Task: estimate the MEAM (force field) result for Mn<sub>3</sub>CoFe<sub>6</sub>Ni<sub>6</sub> [I4mm, no. 107] (-1.5% axial strain in the [001] direction).
Answer: cell volume per atom 11.5 Å³ per atom

Task: estimate the LAK result for BaSr<sub>2</sub>Hg<sub>4</sub> [Immm, no. 71].
Answer: mean density of states in a window of roughly ±0.2 eV centred on E<sub>F</sub> 0.764 states/eV per atom

Q: What does r2SCAN give for Fe<sub>5</sub>PtPd<sub>3</sub>Ni [P4mm, no. 99]?
A: The mean density of states in a window of roughly ±0.2 eV centred on E<sub>F</sub> is 0.610 states/eV per atom, the DOS spin polarization near E<sub>F</sub> is -56.14 % and the maximum local spin moment is 3.141 μB.

Task: estimate the r2SCAN-L result for C14H12F4Br2N2 [P21/c] (remark: doubtful: the result may owe much to the strain of another method's geometry).
Answer: electron effective mass 5.25 m₀

Q: What does DD-PBE0 give for SO<sub>2</sub> [Aea2, no. 41]?
A: The theoretical direct band gap is 7.822 eV.

Q: What does r2SCAN+D3(BJ) give for NbSn2S2Se4 [P3m1]?
A: The cell volume per atom is 23.8 Å³ per atom.

Q: What does PET-OMat-S (machine-learned potential) give for Rb3MnCl5 [I4/mcm]?
A: The Hill-averaged shear modulus G<sub>H</sub> is 6.29 GPa, the isotropic Young's modulus in the Voigt–Reuss–Hill (VRH) scheme is 16.11 GPa, the elastic tensor component C<sub>11</sub> is 17.10 GPa, the elastic tensor component C<sub>12</sub> is 8.02 GPa, the elastic tensor component C<sub>13</sub> is 10.17 GPa and the elastic tensor component C<sub>33</sub> is 19.97 GPa.

Task: estimate the rSCAN result for TaNb<sub>3</sub>AsP<sub>3</sub> [Cm, no. 8] (under 5 GPa).
Answer: mean density of states in a window of roughly ±0.2 eV centred on E<sub>F</sub> 0.124 states/eV per atom

Task: estimate the PBEsol+DMFT result for CuF2 [P42/mnm] (remark: not the ground state).
Answer: theoretical E<sub>g</sub> 5.88 eV

Task: estimate the SevenNet-l3i5 (machine-learned potential) result for Ca2Cu3Ga [R-3m].
Answer: elastic tensor component C<sub>44</sub> 21.97 GPa, ν<sub>H</sub> 0.323, longitudinal sound velocity v<sub>l</sub> (polycrystalline) 4.298 km s⁻¹, S-wave velocity of the polycrystalline material 2.198 km s⁻¹ and Debye temperature from elastic constants 278.7 K

Task: estimate the r2SCAN result for CoSn<sub>2</sub> [I4/mcm, no. 140] (-1.5% axial strain in the [001] direction).
Answer: mean density of states in a window of roughly ±0.2 eV centred on E<sub>F</sub> 0.426 states/eV per atom, strain-induced change in total energy 2.271 meV per atom and applied uniaxial stress (σ > 0 for tension) -2.882 GPa

Q: What does rVV10 give for Co<sub>3</sub>CuIn<sub>4</sub> [P3m1, no. 156]?
A: The formation energy per atom is 0.38 eV per atom.

Q: What does HSE06 give for Rh<sub>4</sub>Cu<sub>2</sub>In<sub>2</sub>BC [I4/mmm, no. 139] (applied [110]–[001] shear of +4.5%)?
A: The mean density of states in a window of roughly ±0.2 eV centred on E<sub>F</sub> is 0.183 states/eV per atom, the strain-induced change in total energy is 2.656 meV per atom and the shearing stress is 1.453 GPa.

Task: estimate the r2SCAN result for Sc3FeSn [Pm-3m].
Answer: formation energy per atom -0.10 eV per atom

Experimentally, FePd3 (Pm-3m) has a saturation moment per atom of 1.09 μB (experimental moment per formula unit).
Task: estimate the PBEsol result for L12 FePd3 [Pm-3m] (spins ferromagnetic).
Answer: net spin moment 1.07 μB/atom

Q: What does PBEsol give for LuCoGa<sub>5</sub> [P4/mmm, no. 123] (+0.8% axial strain in the [110] direction)?
A: The mean density of states in a window of roughly ±0.2 eV centred on E<sub>F</sub> is 0.276 states/eV per atom, the strain-induced change in total energy is 0.361 meV per atom and the applied uniaxial stress (σ > 0 for tension) is 1.026 GPa.